[GGA-PBEsol] CdMnSSe in Cm, +1.2% shear strain between [010] and [001]: magnetic moment per atom = 0.0 Bohr magnetons per atom
[r²SCAN] WTi3Si3Ge in Pm: near-Fermi-level density of states (DOS, window half-width ≈ 0.2 eV) = 0.450 states/eV per atom
[GGA-PBE] MoHfO₅ in #31: ΔE_f = -2.5 eV/atom
[PET-OMAD-S (machine-learned potential)] Ga₃B₂P₃Sb₂ in #160, under 4 GPa pressure: atomic volume = 18 Å3/atom
[revPBE] PtSnSe₄, free-standing 2D crystal: mean 2D Young's modulus = 62.32 N/m
[PET-OMat-S (machine-learned potential)] In₇ScN₈ in #12: B_0 = 153 GPa
[GFN1-xTB (tight binding)] SnSi2Ge3 in P3m1: minimum optical phonon frequency ω_min at the Γ point (imaginary modes negative) = 38.18 cm^-1
[LDA (VWN)] AgPtRu₂ in #156: computed bandgap energy = 0.0 eV
[GGA-PBE] GePbCSn in P-4m2, -0.8% biaxial strain in the (001) plane (remark: doubtful): near-Fermi-level density of states (DOS, window half-width ≈ 0.2 eV) = 0.205 states/eV per atom, energy difference ΔE with respect to the unstrained lattice = 0.676 meV/atom
[GGA-PBE] Li4Co3Si in R32: ΔE_f = 0.0 eV/atom
[HSE06@PBE] tetragonal LiH₂N, (110) in-plane biaxial strain of -4.5%, no out-of-plane cell relaxation: computed bandgap energy = 5.2 eV
[GGA-PBEsol] Ag₂CO₃ in #12: mean first-shell distance at the Ag site = 2.841 Å
[DFT-LDA] γ-Si₃N₄ in #227, (001) biaxial strain, ε = +1.5%: energy difference ΔE with respect to the unstrained lattice = 6.693 meV/atom, mean in-plane stress σ_∥ (positive = tensile) = 8.697 GPa
[GGA-PBEsol] ZnSe in R3m: atomic volume = 22 Å3/atom [measured: ZnSe (F-43m): volume = 22.55 Å³/atom (diffraction)]
[GFN1-xTB (tight binding)] ReMo₃S₈ in #25, (010) biaxial strain, ε = +1% (remark: doubtful: it relaxed to a cell whose proportions differ from the given one's by over 8%): near-Fermi-level density of states (DOS, window half-width ≈ 0.4 eV) = 0.230 states/eV per atom, energy difference ΔE with respect to the unstrained lattice = 1.901 meV/atom, mean in-plane stress σ_∥ (positive = tensile) = 1.749 GPa
[GGA-PBE] ScPd4AuZn2 in R-3m: minimum optical phonon frequency ω_min at the Γ point (imaginary modes negative) = 59.21 cm^-1
[GGA-PBEsol] AlYSc₂O₆ in #146: calculated density = 4.390 g/cm^3, average nearest-neighbour interatomic distance = 1.998 Å, lattice parameter a = 5.296 Å, c lattice constant = 14.10 Å, mean distance between the yttrium site and the 6 closest atoms = 2.267 Å
[GGA-PBE] TiHfSe₄ in #11: atomic volume = 22 Å3/atom
[GGA-PBEsol] kyanite (Al₂SiO₅), -1.5% strain applied along the [001] axis: harmonic average of the effective mass of holes over crystal directions = 2.450 m_0, energy difference ΔE with respect to the unstrained lattice = 2.091 meV/atom, uniaxial normal stress (compression negative) = -4.546 GPa
[DFT-LDA] GaAgSSe in #6, (010) biaxial strain, ε = -2.25% (remark: doubtful): near-Fermi-level density of states (DOS, window half-width ≈ 0.2 eV) = 0.343 states/eV per atom
[GGA-PBEsol] BaSrTi2O6 in P4/mmm: m_e* = 0.55 m_0
[DFT-LDA] HgCd₂BeSe₄ in #25: ΔE_f = -0.5 eV/atom
[DFT-LDA] TiC in Fm-3m, on the lattice of VC: near-Fermi-level density of states (DOS, window half-width ≈ 0.2 eV) = 0.141 states/eV per atom
[r2SCAN+D3(BJ)] Al₅PAs₄ in #160, cell parameters taken from Ga₅PAs₄: harmonic average of the effective mass of holes over crystal directions = 0.309 m_0